Calculated properties

Crystal & Symmetry & experiment & Functional & Remark & Result \\
\hline
Ti4MnBi2 & I4/mcm & - & r2SCAN+rVV10 & - & formation energy -0.31 eV/atom \\
Ag₂WSe₄ & I-42m & - & vdW-DF-cx & - & volume 25.9 Å³/atom \\
Mn3Co6Ge2Te & Immm & - & r2SCAN & - & largest atomic moment 3.39 μB; magnetisation 1.35 T; size of the spin polarisation at Fermi level 100 %; lead of parallel spins over the best other order 141 meV per magnetic atom \\
MgCr₂HfN₄ & P2/m & - & r2SCAN & - & formation energy -1.26 eV/atom \\
Na2CdO2 & Pccn & - & r2SCAN & - & density 4.17 g/cm³; energy above competing phases 42 meV/atom; cohesive energy 3.09 eV/atom \\
P₂O₂F₄ & P-1 & - & r2SCAN+D4 & - & formation energy -2.43 eV/atom \\
Ni₃ZnB₂ & C2/m & - & r2SCAN & - & formation energy -0.29 eV/atom \\
SrCr₂O₄ & Fd-3m & - & PBE & - & net magnetic moment 0.86 μB/atom \\
CuSi2O5 & Imma & - & r2SCAN & - & volume 19.4 Å³/atom \\
Mg₂FeMoO₆ & P1 & - & r2SCAN+U & - & calculated least direct gap 1.02 eV \\
Cs₂BiCrS₄ & R-3m & - & r2SCAN+rVV10 & the magnetic order is undecided & net magnetic moment 0.38 μB/atom \\
ordered RbGaSe₀.₅S₁.₅ & Cm & - & r2SCAN & - & electronic permittivity by r2SCAN 3.79 \\
MnCrTe₂Cl & Pnma & - & r2SCAN+rVV10 & - & calculated band gap 0.58 eV \\
LaScTa₂N₅ & Cmcm & - & PBE & - & bulk modulus 214 GPa \\
CeScPaO6 & Imm2 & - & r2SCAN+U & - & calculated band gap 2.43 eV \\
AcCdInO₄ & Pmc2₁ & - & r2SCAN & - & volume 14.7 Å³/atom \\
ThMn2Fe2Si3 & P4mm & - & the learned potential PET-OMATPES, at its own relaxed structure and not DFT's & - & volume in a learned potential, at its own relaxed structure 16.05 Å³ per atom; formation energy in a learned potential, at its own relaxed structures -0.349 eV per atom; energy above rivals in a learned potential, at its own relaxed structures 152 meV per atom \\
rock-salt BaSe & - & bulk modulus 43 GPa (high-pressure x-ray diffraction) & r2SCAN & - & bulk modulus 39 GPa \\
trirutile CoSb₂O₆ & - & - & a test of r2SCAN's magnetic order (no splitting calculated) & - & mean altermagnetic splitting in HSE06 0.000 eV \\
Tl₂PaUO₆ & Fm-3m & - & r2SCAN+U & - & density 9.79 g/cm³; energy above competing phases 0 meV/atom \\
Na2MnP2 & Ibam & - & r2SCAN & - & net magnetic moment 0.00 μB/atom \\
MnTiO3 & R3c & MnTiO3 (R-3): volume 10.89 Å³/atom (diffraction) & PBEsol & - & volume 10.4 Å³/atom \\
Cd3SiO5 & P4/nmm & - & r2SCAN & - & calculated band gap 1.56 eV \\
BaCuCoO₃ & C2/c & - & r2SCAN & - & largest atomic moment 1.67 μB; magnetisation 0.00 T; lead of parallel spins over the best other order -35 meV per magnetic atom \\